DFT results

Task: estimate the HSEsol result for Cs2PdCl4 [Immm].
Answer: E_form -1.53 eV/atom

Task: estimate the DFT-r2SCAN result for Cs₃Cu₈Se₆ [C2/m, monoclinic].
Answer: mean atomic volume 22.5 A^3/atom
Measurements on it find a volume of 22.98 Å³/atom (diffraction).

Q: What does DFT-r2SCAN give for Ag₅Cl₉Hg₂ [P1̄, triclinic]?
A: The E_form is -0.68 eV/atom.

Q: What does DFT-r2SCAN give for BCuZr [Pmmm, orthorhombic]?
A: The mean atomic volume is 13.0 A^3/atom.

Task: estimate the DFT-r2SCAN result for Sr2Al2SiO7 [P21].
Answer: density 3.79 g cm⁻³, E_compound − E_competing phases -22 meV/atom and atomization energy per atom 6.27 eV/atom

Task: estimate the r²SCAN+rVV10 result for BaLa₂O₄ [Cc, monoclinic].
Answer: mean atomic volume 17.3 A^3/atom

Q: What does DFT-HSE06 give for AlCs₂F₆Na [Fm3̄m, cubic]?
A: The magnetization M is 0.00 μB/atom.

Task: estimate the DFT-r2SCAN result for CeFrO₇V₂ [R3m, rhombohedral].
Answer: density 4.05 g cm⁻³, E_compound − E_competing phases 43 meV/atom and N(E_F) 0.52 per eV per atom

Q: What does r²SCAN+rVV10 give for I₇InPt [P1̄, triclinic] (spin-restricted)?
A: The mean atomic volume is 39.2 A^3/atom.

Q: What does r²SCAN+U give for BaMoO₃ [P4/mbm, tetragonal]?
A: The maximum spin polarization of the current over all directions is 0.0 %, the maximum altermagnetic spin splitting is 0.00 eV, the mean altermagnetic band splitting is 0.000 eV and the energy by which the lowest altermagnetic ordering is favored over its best non-AM competitor is -131.6 meV per magnetic atom.

Task: estimate the r²SCAN+U result for Cr₂MnO₆ [P4₂/mnm, tetragonal].
Answer: magnetization M 0.78 μB/atom

Task: estimate the DFT-r2SCAN result for PmBi [F-43m] (no spin).
Answer: density 6.32 g cm⁻³

Q: What does r²SCAN+rVV10 give for Cu₄NiSe₄Ti [I4̄, tetragonal]?
A: The bulk modulus is 81 GPa.

Q: What does DFT-r2SCAN give for Ag₃Bi₃S₈Sr₂ [R3̄m, rhombohedral]?
A: The calculated bandgap energy is 0.98 eV.

Task: estimate the DFT-r2SCAN result for EuZrS3 [Pnma].
Answer: density 4.91 g cm⁻³, E_compound − E_competing phases -16 meV/atom and atomization energy per atom 5.44 eV/atom

Task: estimate the DFT-PBE result for B₄FeNi₃Tm [Pmn2₁, orthorhombic].
Answer: E_form -0.46 eV/atom